{"compound": "MgHfRh4Zn2", "space_group": "I4mm", "method": "DFT-r2SCAN", "ρ [g/cm³]": 10.66, "mean nearest-neighbor separation [Å]": 2.630, "lattice constant a [Å]": 6.165, "lattice parameter c [Å]": 12.21}
{"compound": "Br2La2Sn", "space_group": "#164", "method": "rev-vdW-DF2", "ρ [g/cm³]": 5.288, "mean nearest-neighbor separation [Å]": 3.122, "lattice constant a [Å]": 4.565, "lattice parameter c [Å]": 9.681, "avg. NN distance at the Sn site (6 neighbors) [Å]": 3.205}
{"compound": "ordered PbZn2S0.5Se2.5", "space_group": "#8", "method": "DFT-HSE06", "ρ [g/cm³]": 5.707, "mean nearest-neighbor separation [Å]": 2.499, "lattice constant a [Å]": 13.40, "unit-cell edge length b [Å]": 4.102, "lattice parameter c [Å]": 12.31, "angle β between the conventional lattice vectors a and c [deg]": 108.5}
{"compound": "La4Ni3O10Pd", "space_group": "#2", "method": "DFT-HSE06", "ρ [g/cm³]": 7.031, "mean nearest-neighbor separation [Å]": 2.034, "lattice constant a [Å]": 5.594, "unit-cell edge length b [Å]": 5.619, "lattice parameter c [Å]": 7.552, "avg. NN distance at the Pd site (4 neighbors) [Å]": 1.996}
{"compound": "Au2SeTa", "space_group": "#166", "method": "DFT-PBEsol", "ρ [g/cm³]": 13.66, "mean nearest-neighbor separation [Å]": 2.697, "lattice constant a [Å]": 3.635, "lattice parameter c [Å]": 20.84, "avg. NN distance at the Ta site (6 neighbors) [Å]": 2.669}
{"compound": "AlCaGaSSe2Te", "space_group": "#1", "method": "DFT-PBEsol", "ρ [g/cm³]": 4.106, "mean nearest-neighbor separation [Å]": 2.436, "lattice constant a [Å]": 6.196, "unit-cell edge length b [Å]": 9.512, "lattice parameter c [Å]": 10.60, "avg. NN distance at the Ca site (4 neighbors) [Å]": 2.986}
{"compound": "LuNi6Se8", "space_group": "#225", "method": "DFT-PBEsol", "ρ [g/cm³]": 5.529, "mean nearest-neighbor separation [Å]": 2.350, "lattice constant a [Å]": 11.17, "avg. NN distance at the Ni site (4 neighbors) [Å]": 2.317}
{"compound": "C13P2", "space_group": "#166", "method": "DFT-r2SCAN", "ρ [g/cm³]": 3.383, "mean nearest-neighbor separation [Å]": 1.561, "lattice constant a [Å]": 5.258, "lattice parameter c [Å]": 13.41, "average distance from the C site to its first coordination shell [Å]": 1.930}
{"compound": "SrPb2Te3", "space_group": "P-3m1", "method": "DFT-HSE06", "ρ [g/cm³]": 6.848, "mean nearest-neighbor separation [Å]": 3.285, "lattice constant a [Å]": 4.655, "lattice parameter c [Å]": 11.43, "avg. NN distance at the Pb site (6 neighbors) [Å]": 3.276}
{"compound": "ordered SnCdS1.5Te0.5", "space_group": "#99", "method": "DFT-r2SCAN", "ρ [g/cm³]": 5.612, "mean nearest-neighbor separation [Å]": 2.635, "lattice constant a [Å]": 4.200, "lattice parameter c [Å]": 11.51, "avg. NN distance at the Sn site (6 neighbors) [Å]": 3.014}
{"compound": "AgAuCu3In", "space_group": "#156", "method": "DFT-r2SCAN", "ρ [g/cm³]": 11.27, "mean nearest-neighbor separation [Å]": 2.663, "lattice constant a [Å]": 4.393, "lattice parameter c [Å]": 5.380, "avg. NN distance at the Ag site (14 neighbors) [Å]": 2.866}
{"compound": "GaSb4P2As3", "space_group": "R3m", "method": "DFT-r2SCAN", "ρ [g/cm³]": 4.206, "mean nearest-neighbor separation [Å]": 2.576, "lattice constant a [Å]": 3.838, "lattice parameter c [Å]": 78.32, "avg. NN distance at the Sb site (4 neighbors) [Å]": 2.941}
{"compound": "FeSc3Sn", "space_group": "#221", "method": "DFT-r2SCAN", "ρ [g/cm³]": 4.714, "mean nearest-neighbor separation [Å]": 2.586, "lattice constant a [Å]": 4.777, "avg. NN distance at the Sc site (2 neighbors) [Å]": 2.388}
{"compound": "Co7Ge", "space_group": "Fm-3m", "method": "DFT-r2SCAN", "ρ [g/cm³]": 9.016, "mean nearest-neighbor separation [Å]": 2.509, "lattice constant a [Å]": 7.097, "avg. NN distance at the Co site (12 neighbors) [Å]": 2.509}
{"compound": "rock-salt GaP", "space_group": "Fm-3m", "measured": "GaP (cubic -43m, F-43m): density 4130 kg/m³", "method": "DFT-r2SCAN", "ρ [g/cm³]": 4.993, "mean nearest-neighbor separation [Å]": 2.558, "lattice constant a [Å]": 5.117, "avg. NN distance at the P site (6 neighbors) [Å]": 2.558}
{"compound": "O3SnTi", "space_group": "#38", "method": "DFT-r2SCAN", "ρ [g/cm³]": 5.614, "mean nearest-neighbor separation [Å]": 1.923, "lattice constant a [Å]": 3.836, "unit-cell edge length b [Å]": 5.648, "lattice parameter c [Å]": 5.859, "average distance from the Sn site to its first coordination shell [Å]": 2.181}
{"compound": "La2FeIr4Ga3", "space_group": "P-4m2", "method": "DFT-PBEsol", "remark": "not the ground state", "ρ [g/cm³]": 11.94, "mean nearest-neighbor separation [Å]": 2.633, "lattice constant a [Å]": 4.213, "lattice parameter c [Å]": 10.28, "average distance from the Ga site to its first coordination shell [Å]": 2.486}
{"compound": "In2Pd3Sc", "space_group": "#123", "method": "DFT-PBEsol", "ρ [g/cm³]": 9.533, "mean nearest-neighbor separation [Å]": 2.811, "lattice constant a [Å]": 3.301, "lattice parameter c [Å]": 9.491, "avg. NN distance at the In site (14 neighbors) [Å]": 3.015}
{"compound": "SrPdNi4", "space_group": "P-6m2", "method": "DFT-r2SCAN", "ρ [g/cm³]": 7.794, "mean nearest-neighbor separation [Å]": 2.544, "lattice constant a [Å]": 5.130, "lattice parameter c [Å]": 4.008, "avg. NN distance at the Pd site (6 neighbors) [Å]": 2.536}
{"compound": "Zr2WReS8", "space_group": "Pmm2", "method": "r2SCAN+D3(BJ)", "ρ [g/cm³]": 5.651, "mean nearest-neighbor separation [Å]": 2.432, "lattice constant a [Å]": 3.310, "unit-cell edge length b [Å]": 12.27, "lattice parameter c [Å]": 5.855, "avg. NN distance at the Re site (6 neighbors) [Å]": 2.406}
{"compound": "GePTe3", "space_group": "#148", "method": "rev-vdW-DF2", "ρ [g/cm³]": 5.621, "mean nearest-neighbor separation [Å]": 2.612, "lattice constant a [Å]": 6.965, "lattice parameter c [Å]": 20.52, "avg. NN distance at the P site (6 neighbors) [Å]": 2.872}
{"compound": "C36H30S6", "space_group": "#2", "method": "HSE06+D3", "ρ [g/cm³]": 1.393, "mean nearest-neighbor separation [Å]": 1.209, "lattice constant a [Å]": 5.148, "unit-cell edge length b [Å]": 8.240, "lattice parameter c [Å]": 19.07, "avg. NN distance at the S site (2 neighbors) [Å]": 1.769}
{"compound": "ZnNi5", "space_group": "R32", "method": "DFT-r2SCAN", "ρ [g/cm³]": 9.149, "mean nearest-neighbor separation [Å]": 2.467, "lattice constant a [Å]": 4.304, "lattice parameter c [Å]": 12.18, "minimum distance from Ni to any other atom [Å]": 2.458}
{"compound": "Mg4Sc2N", "space_group": "I4/mmm", "method": "DFT-r2SCAN", "ρ [g/cm³]": 2.289, "mean nearest-neighbor separation [Å]": 2.364, "lattice constant a [Å]": 4.090, "lattice parameter c [Å]": 17.44, "avg. NN distance at the Sc site (9 neighbors) [Å]": 3.255}
{"compound": "PdTa4", "space_group": "#69", "method": "DFT-r2SCAN", "ρ [g/cm³]": 15.85, "mean nearest-neighbor separation [Å]": 2.783, "lattice constant a [Å]": 3.434, "unit-cell edge length b [Å]": 4.539, "lattice parameter c [Å]": 22.32, "avg. NN distance at the Pd site (12 neighbors) [Å]": 2.905}
{"compound": "potassium hexafluororuthenate(V)", "space_group": "#148", "method": "DFT-PBEsol", "ρ [g/cm³]": 3.567, "mean nearest-neighbor separation [Å]": 1.989, "lattice constant a [Å]": 7.478, "lattice parameter c [Å]": 7.330, "avg. NN distance at the Ru site (6 neighbors) [Å]": 1.864}
{"compound": "Pd3Se6SnTe2", "space_group": "#1", "method": "DFT-r2SCAN", "ρ [g/cm³]": 7.002, "mean nearest-neighbor separation [Å]": 2.574, "lattice constant a [Å]": 6.545, "unit-cell edge length b [Å]": 6.669, "lattice parameter c [Å]": 7.720, "avg. NN distance at the Sn site (6 neighbors) [Å]": 2.742}
{"compound": "manganese arsenide", "space_group": "#62", "measured": "MnAs (phase not stated): density 6.18 g/cm³ (hexagonal)", "method": "DFT-PBEsol", "ρ [g/cm³]": 7.952, "mean nearest-neighbor separation [Å]": 2.331, "lattice constant a [Å]": 5.406, "unit-cell edge length b [Å]": 3.366, "lattice parameter c [Å]": 5.962, "avg. NN distance at the As site (8 neighbors) [Å]": 2.535}
{"compound": "Al3As4B5N4", "space_group": "#160", "method": "DFT-r2SCAN", "ρ [g/cm³]": 4.237, "mean nearest-neighbor separation [Å]": 1.844, "lattice constant a [Å]": 2.904, "lattice parameter c [Å]": 78.97, "avg. NN distance at the B site (4 neighbors) [Å]": 1.802}
{"compound": "NbS6Sn2", "space_group": "#162", "method": "r2SCAN+rVV10", "ρ [g/cm³]": 4.276, "mean nearest-neighbor separation [Å]": 2.508, "lattice constant a [Å]": 6.346, "lattice parameter c [Å]": 5.820, "avg. NN distance at the Nb site (6 neighbors) [Å]": 2.485}
{"compound": "Ti3Sb", "space_group": "Pm-3n", "measured": "a = 5.218 Å (polycrystal, 295 K, powder XRD)", "method": "DFT-r2SCAN", "ρ [g/cm³]": 6.234, "mean nearest-neighbor separation [Å]": 2.682, "lattice constant a [Å]": 5.209, "avg. NN distance at the Ti site (14 neighbors) [Å]": 3.027}
{"compound": "NaCl-type lanthanum phosphide", "measured": "density 5.157 g/cm³ (X-ray), a = 6.01 Å (rock-salt)", "method": "DFT-PBEsol", "ρ [g/cm³]": 5.281, "mean nearest-neighbor separation [Å]": 2.989, "lattice constant a [Å]": 5.978, "avg. NN distance at the La site (6 neighbors) [Å]": 2.989}